{"compound": "Ga4SeS3", "space_group": "Cm", "system": "sheet, 3 layers", "method": "PBE+D3(BJ)", "remark": "doubtful", "IP [eV]": 5.9}
{"compound": "ordered MoTe1.5S0.5", "space_group": "#8", "system": "2D sheet, 1-layer-thick film", "method": "rev-vdW-DF2", "remark": "doubtful", "IP [eV]": 4.9}
{"compound": "Pb6S3SeTe2(100) surface", "space_group": "#12", "system": "6.6 Å thin film", "method": "HSE", "remark": "doubtful: the step to a band edge, which was taken from another method's bands, may not hold here", "IP [eV]": 4.7}
{"compound": "zinc-blende CdTe", "space_group": "F-43m", "system": "(110) surface, 9.3 Å film", "experiment": "ionisation energy = 5.78 eV ((110) face)", "method": "GGA-PBE", "IP [eV]": 5.3}
{"compound": "Pb4TeSSe2", "space_group": "P4mm", "system": "(110) surface, 15.4 Å film", "method": "GGA-PBEsol", "IP [eV]": 4.4}
{"compound": "CdMgSSe(11-20) surface", "space_group": "#160", "system": "4.2 Å thin film", "method": "PBE+D4", "IP [eV]": 6.2}
{"compound": "beta-Ge3N4", "space_group": "P63/m", "system": "(0001) surface, 6.1 Å film", "method": "DFT-LDA", "IP [eV]": 6.5}
{"compound": "AgTlSe", "space_group": "Pnma", "system": "(010) surface, 4.6 Å film", "method": "GGA-PBEsol", "IP [eV]": 4.1}
{"compound": "beta-Li2SO4(100) surface", "system": "8.1 Å thin film", "method": "SCAN", "IP [eV]": 7.5}
{"compound": "SnSiO4", "space_group": "I-4", "system": "(100) surface, 10.5 Å film", "method": "HSE06@PBE", "IP [eV]": 9.3}
{"compound": "ordered Mg0.75Zn0.25O(100) surface", "space_group": "#139", "system": "8.5 Å thin film", "method": "HSE06@PBE", "IP [eV]": 6.3}
{"compound": "chalcopyrite CdSiAs2(110) surface", "system": "8.5 Å thin film", "method": "GGA-PBE", "IP [eV]": 5.1}
{"compound": "MgTe(10-10) surface", "space_group": "#181", "system": "10.3 Å thin film", "method": "r²SCAN", "IP [eV]": 5.9}
{"compound": "Al2InN3(11-20) surface", "space_group": "#156", "system": "8.1 Å thin film", "method": "HSE06@PBE", "IP [eV]": 6.0}
{"compound": "Al4N3P(11-20) surface", "space_group": "#156", "system": "4.9 Å thin film", "method": "r²SCAN", "IP [eV]": 5.2}
{"compound": "SrI2", "space_group": "Pnma", "system": "(100) surface, 12.6 Å film", "method": "GGA-PBE", "IP [eV]": 6.3}
{"compound": "BaCdSbF", "space_group": "P4/nmm", "system": "(100) surface, 9.3 Å film", "method": "rev-vdW-DF2", "IP [eV]": 3.4}
{"compound": "ordered Sr0.2Ca0.8S(11-20) surface", "space_group": "#166", "system": "8.1 Å thin film", "method": "GGA-PBEsol", "IP [eV]": 4.4}
{"compound": "PtZrHfS6", "system": "neutral S on the Pt site in a sheet, calculated in a cell of 36 atoms", "method": "r²SCAN+rVV10", "remark": "doubtful", "IP [eV]": 6.7}
{"compound": "ordered Si0.5Ge0.5C(100) surface", "space_group": "#115", "system": "4.7 Å thick hydrogen-passivated film", "method": "DFT-LDA", "IP [eV]": 5.1}
{"compound": "ordered Cd0.5Zn0.5O(010) surface", "space_group": "#8", "system": "5.1 Å thin film", "method": "HSE", "IP [eV]": 6.7}
{"compound": "Al2NP(11-20) surface", "space_group": "#160", "system": "5.2 Å thin film", "method": "PBEsol+D3(BJ)", "IP [eV]": 5.2}
{"compound": "AlScY2O6(11-20) surface", "space_group": "#187", "system": "7.0 Å thin film", "method": "GGA-PBEsol", "IP [eV]": 5.1}
{"compound": "LaNaO2(001) surface", "space_group": "#141", "system": "14.2 Å thin film", "method": "DFT-LDA", "IP [eV]": 3.5}
{"compound": "LiZnP", "space_group": "F-43m", "system": "(110) surface, 10.2 Å film", "method": "GGA-PBE", "IP [eV]": 4.1}
{"compound": "ordered Si0.5Ge0.25Sn0.25(11-20) surface", "space_group": "#156", "system": "8.1 Å thick hydrogen-passivated film", "method": "GGA-PBE", "IP [eV]": 4.7}
{"compound": "ZrSiC2", "space_group": "P63mc", "system": "(11-20) surface, 6.7 Å film", "method": "HSE06@PBE", "IP [eV]": 4.0}
{"compound": "diamond-cubic Ge", "space_group": "Fd-3m", "system": "(001) surface, 17.3 Å film, hydrogen-capped", "method": "RPBE", "IP [eV]": 4.4}
{"compound": "TiSi3C4(11-20) surface", "space_group": "#156", "system": "7.8 Å thin film", "method": "GGA-PBE", "IP [eV]": 4.8}
{"compound": "Al2In2Se3Te3", "system": "2D sheet", "method": "GGA-PBEsol", "remark": "doubtful", "IP [eV]": 5.4}
{"compound": "LiNaSiH6(110) surface", "space_group": "#216", "system": "5.0 Å thin film", "method": "rSCAN", "IP [eV]": 5.2}
{"compound": "3C-SiC(110) surface", "system": "9.2 Å thick hydrogen-passivated film", "method": "PBE0@PBE", "IP [eV]": 6.1}